r2SCAN meta-GGA predicts that Ga<sub>4</sub>InAs<sub>3</sub>P<sub>2</sub> (space group R3m, rhombohedral) has a direction-averaged hole mass m<sub>h</sub> (harmonic mean) of 0.186 m_0. MACE-MPA-0 (machine-learned potential) predicts that Cu<sub>2</sub>Ru<sub>2</sub>Co<sub>3</sub> (space group C2/m, monoclinic) has a formation energy per atom of 0.20 eV atom⁻¹. rev-vdW-DF2 predicts that Pt<sub>2</sub>Hf<sub>2</sub>S<sub>3</sub>Se<sub>5</sub> (space group P3m1, trigonal) (-2% uniaxial strain along [1-100]) has a strain energy of 3.485 meV/atom and a uniaxial tensile stress (negative in compression) of -2.442 GPa. SOGGA predicts that Sn<sub>3</sub>Ag<sub>12</sub>Sb (space group Fmm2, orthorhombic) (remark: doubtful: it includes the strain energy of another functional's geometry) has a formation energy per atom of -0.07 eV atom⁻¹. DFT (PBEsol) gives Ti2CrCN2 (space group Fmm2) (at 4 GPa) a density of states within about 0.4 eV of the Fermi energy of 0.346 states/eV per atom and a highest spin magnetic moment among all atomic sites of 1.826 μ_B. rVV10 predicts that HfNbMoS6 (space group R3) (remark: not the ground state) has a lowest Γ-point phonon frequency excluding acoustic modes (imaginary reported as negative) of 34.33 cm^-1. DFT-LDA gives Cu<sub>4</sub>Ge<sub>2</sub>Se<sub>3</sub>S<sub>3</sub> (space group Pm, monoclinic) (remark: doubtful: it includes the strain energy of another functional's geometry) a formation energy per atom of -0.19 eV atom⁻¹. DFT (PBEsol) predicts that In<sub>3</sub>Ni<sub>2</sub> (space group P-3m1, trigonal) (-2.4% uniaxial strain along [0001]) (remark: doubtful) has a strain energy of 6.120 meV/atom. DFT (PBEsol) predicts that CrVB<sub>2</sub> (space group Amm2, orthorhombic) (+2.25% biaxial strain in the (001) plane) has a density of states within about 0.2 eV of the Fermi energy of 0.590 states/eV per atom, an average v<sub>F</sub> of 3.375 10⁵ m/s, a strain energy of 17.10 meV/atom and an average in-plane normal stress (+ tensile, − compressive) of 13.92 GPa. MACE-MPA-0 (machine-learned potential) gives FeCoNi14 (space group Amm2) a cell volume per atom of 11.0 Å^3/atom. DFT-LDA gives Pb<sub>4</sub>SSe<sub>2</sub>Te (space group P4/mmm, tetragonal) a bulk modulus B of 58 GPa. HSE06+D3 gives C<sub>6</sub>H<sub>8</sub>N<sub>2</sub>O<sub>2</sub> (space group P2<sub>1</sub>/c, monoclinic) (at 0.5 GPa) a calculated energy band gap of 3.20 eV. r²SCAN+D3(BJ) predicts that PdTa<sub>2</sub>S<sub>6</sub> (space group C2/m, monoclinic) (-0.75% biaxial strain in the (001) plane) has a cell parameter a of 11.74 angstrom, a b lattice parameter of 3.252 angstrom, a lattice constant c of 9.967 angstrom, a calculated density of 6.375 g/cm³, a mean nearest-neighbor separation of 2.397 angstrom and a shortest Ta–X distance (X in the first shell) of 2.473 angstrom. As measured, PdTa2S6 (C2/m) has a = 11.787, b = 3.272, c = 9.971 Å (diffraction, on the paper's own axes). r2SCAN meta-GGA gives AlPbPt<sub>6</sub> (space group P4/mmm, tetragonal) a density of states within about 0.2 eV of the Fermi energy of 0.508 states/eV per atom, a G<sub>VRH</sub> of 64.30 GPa, an E<sub>VRH</sub> of 175.1 GPa, an elastic stiffness coefficient c<sub>11</sub> of 281.6 GPa, an elastic stiffness coefficient c<sub>12</sub> of 189.5 GPa and an elastic stiffness coefficient c<sub>13</sub> of 168.0 GPa. r2SCAN meta-GGA gives Zn<sub>6</sub>AgSc (space group P4/mmm, tetragonal) a cell volume per atom of 15.6 Å^3/atom. WC gives GaAl<sub>2</sub>Mn (space group P6<sub>3</sub>/mmc, hexagonal) (spins 90° spiral) a magnetization M of 0.00 μB/atom. DFT (PBEsol) predicts that Ga<sub>5</sub>CoU (space group P4/mmm, tetragonal) (+3% uniaxial strain along [001]) has a lowest Γ-point phonon frequency excluding acoustic modes (imaginary reported as negative) of 105.5 cm^-1. DFT-LDA gives CoCr<sub>3</sub> (space group Pm-3n, cubic) (-1.6% uniaxial strain along [001]) a magnetization M of 0.14 μB/atom. DFT-LDA gives Ni<sub>3</sub>Pt (space group I4/mmm, tetragonal) (spins alternating (100) planes) a calculated energy band gap of 0.00 eV. r2SCAN meta-GGA gives NbMoPt6 (space group P4/mmm) (-1.5% biaxial strain in the (001) plane) a calculated energy band gap of 0.00 eV. HSE06 hybrid DFT gives Mg<sub>2</sub>Hg<sub>2</sub>STe<sub>3</sub> (space group Pmmm, orthorhombic) (remark: doubtful: it includes the strain energy of another functional's geometry) a formation energy per atom of -0.54 eV atom⁻¹. HSE06 hybrid DFT predicts that Co<sub>5</sub>Mn<sub>4</sub> (space group I4/mmm, tetragonal) has a magnetization M of 2.63 μB/atom. PBEsol+DMFT gives Sn<sub>4</sub>Co<sub>2</sub>Ag (space group R-3m, rhombohedral) a calculated energy band gap of 0.00 eV. HSE06+D3(BJ) gives C<sub>6</sub>H<sub>6</sub>N<sub>2</sub>O<sub>2</sub>Te (space group P-1, triclinic) (-1% biaxial strain in the (001) plane) a calculated smallest direct gap of 3.019 eV and a direction-averaged hole mass m<sub>h</sub> (harmonic mean) of 2.071 m_0.